Simulation summary

With HSE06@PBE, we obtain for half-Heusler MgLiAs(110) surface (4.4 Å film) a calculated smallest direct gap of 2.330 eV.
Calculations on a two-dimensional crystal of ordered MoS1.5Te0.25Se0.25 with HSE06@PBE (remark: doubtful) yield an electron affinity of 4.01 eV.
With DFT-PBE, we obtain for Ir2LaSi2 (I4/mmm, No. 139) a volume of 17.8 Å³ per atom. When Ir2LaSi2 (I4/mmm) is measured, the volume is 17.18 Å³/atom (diffraction).
Calculations on N substituting for S (site 1 of 2) in Mo4S2Se5Te (P3m1) (1 in 6) with r2SCAN+D3(BJ) yield a lattice constant a of 3.286 Å, a lattice constant c of 25.89 Å, a mean distance from the doped site to its 3 nearest neighbours of 2.010 Å and a change in volume per atom of -0.942 %.
With DFT-PBE, we obtain for GaAlIn3Sc2YN8 (Cm, No. 8) a volume of 12.1 Å³ per atom.
With PW91, we obtain for a neutral Pt vacancy (next to 8 Pt and 4 Ru) in RuPt4 (I4/mmm) (25-atom cell, Pt-rich) (remark: doubtful: it includes the strain energy of another functional's geometry) a formation energy of 1.61 eV.
With DFT (LDA), we obtain for a (110)-oriented surface of stishovite (SiO2) (6.0 Å film) (remark: doubtful: it includes the strain energy of another functional's geometry) a surface energy of 1.32 J/m². When SiO2 (phase not stated) is measured, the mean surface energy is 0.3 J/m².
Calculations on ZnMg2Be2O5 (Imm2, No. 44) with DFT-PBEsol yield a density of 3.665 g/cm³, a mean distance to the nearest neighbour of 1.761 Å, a lattice constant a of 3.008 Å, a lattice constant b of 15.58 Å, a lattice constant c of 4.101 Å and a mean distance from Zn to its 4 nearest neighbours of 1.961 Å.